DFT results

In the lab, unstrained SiC (phase not stated) shows a density of 3.2 g/cm³ (fibre). silicon carbide (P3m1) (-1% equibiaxial strain in (11-20)) was studied in PBEsol, where its lattice constant a equals 3.058 Å, its lattice constant c equals 12.47 Å, its density equals 3.274 g/cm³, its mean distance to the nearest neighbour equals 1.871 Å, its shortest distance from Si to its first shell of neighbours equals 1.870 Å and its longest distance from Si to its first shell of neighbours equals 1.880 Å. Within r2SCAN, Pu2Pt2Ge (P4/mbm) (remark: not the ground state) is found to have a density of states within about 0.2 eV of the Fermi level of 1.061 states/eV per atom, a spin polarisation near the Fermi level of 63.91 % and a largest spin moment on one atom of 4.705 μB. Within r2SCAN, MnCo2Al (Fm-3m) is found to have an elastic constant C12 of 149.7 GPa, an elastic constant C44 of 168.9 GPa, a largest spin moment on one atom of 2.918 μB, a Poisson's ratio (Hill average) of 0.249, a longitudinal speed of sound in a polycrystal of 6.935 km/s and a transverse speed of sound in a polycrystal of 4.007 km/s. C10H2I2O2S2 (P21/c) (under 4.5 GPa) was studied in rVV10, where its calculated band gap equals 0.40 eV. When unstrained La2NiO4 (P42/ncm) is measured, the ordered moment is 1.7 μB (for Ni, roughly). Within revTPSS, La2NiO4 (I4/mmm) (+2% biaxial strain in the (001) plane) is found to have a density of states within about 0.2 eV of the Fermi level of 0.178 states/eV per atom, a spin polarisation near the Fermi level of -59.43 % and a largest spin moment on one atom of 1.415 μB. Within LDA, Li4CdN2 (C2/m) (+2.4% equibiaxial strain in (0001), other strain components zero) (remark: doubtful) is found to have an electron effective mass of 0.63 electron masses. Within r2SCAN, HgAsP (C2) is found to have a density of states within about 0.2 eV of the Fermi level of 0.290 states/eV per atom. SrV10O15 (Cmce) (+3% uniaxial strain along [010]) was studied in PBEsol, where its longest distance from O to its first shell of neighbours equals 2.188 Å and its mean transverse strain equals -1.218 %. IrNi2Si4 (R-3m) was studied in LDA, where its volume equals 13.2 Å³ per atom. Within PBEsol, CdZnO2 (I41/amd) is found to have a volume of 11.5 Å³ per atom. Sr2HfPtO6 (C2/m) was studied in r2SCAN (remark: doubtful), where its hole mass (harmonic mean over directions) equals 2.896 m_e. rhombohedral Ba2BiTaO6 was studied in r2SCAN, where its median energy of the optical transitions equals 7.088 eV. BeCdHgSe3 (P3m1) (-0.5% equibiaxial strain in (0001)) was studied in PBEsol, where its energy relative to the unstrained cell equals 0.383 meV/atom and its mean in-plane stress, positive in tension equals -0.418 GPa. Within LDA, Sc3VIr4 (R-3m) is found to have a density of states within about 0.2 eV of the Fermi level of 1.048 states/eV per atom, a spin polarisation near the Fermi level of 53.38 % and a largest spin moment on one atom of 1.191 μB. La3Cu3Sb4 (I-43d) (+1.5% equibiaxial strain in (110), other strain components zero) was studied in PBEsol, where its calculated smallest direct gap equals 0.257 eV. germanium(IV) sulfide (P42/nmc) (under 4 GPa) was studied in r2SCAN, where its hole mass (harmonic mean over directions) equals 1.144 m_e.